Calculated properties

rhombohedral La2CuFeO6 (space group R-3, rhombohedral) was studied in HSEsol, where its volume equals 11.4 Å³/atom.
rhombohedral ZrSnO3 (space group R-3, rhombohedral) was studied in HSE06+D3, where its formation energy equals -2.54 eV/atom.
Ga4SnS7 (space group Pmn21) was studied in HSE06, where its calculated least direct gap equals 3.48 eV and its calculated band gap with spin-orbit coupling equals 3.32 eV. Measurements on Ga4SnS7 (Pc) find a band gap of 3.1 eV.
orthorhombic Fe2CoAl (space group Immm, orthorhombic) was studied in r²SCAN, where its largest atomic moment equals 2.70 μB, its magnetisation equals 1.58 T, its size of the spin polarisation at Fermi level equals 40 % and its lead of parallel spins over the best other order equals 97 meV per magnetic atom.
Within HSE06, monoclinic HoTiO3Cl (space group C2/m, monoclinic) (remark: 4f levels left out) is found to have a calculated band gap of 4.75 eV.
Within r²SCAN, rhombohedral CuAl2Cr3S8 (space group R3m, rhombohedral) is found to have a density of 3.59 g/cm³, an energy above competing phases of -4 meV/atom and a cohesive energy of 4.33 eV/atom.
Within the RPA on formation and cohesion (on r2SCAN's orbitals), hexagonal CaAgAs (space group P-62m, hexagonal) is found to have a cohesive energy by the RPA of 3.21 eV per atom.
Within r²SCAN, orthorhombic Mn2Pd3 (space group Cmcm, orthorhombic) is found to have a volume of 14.8 Å³/atom.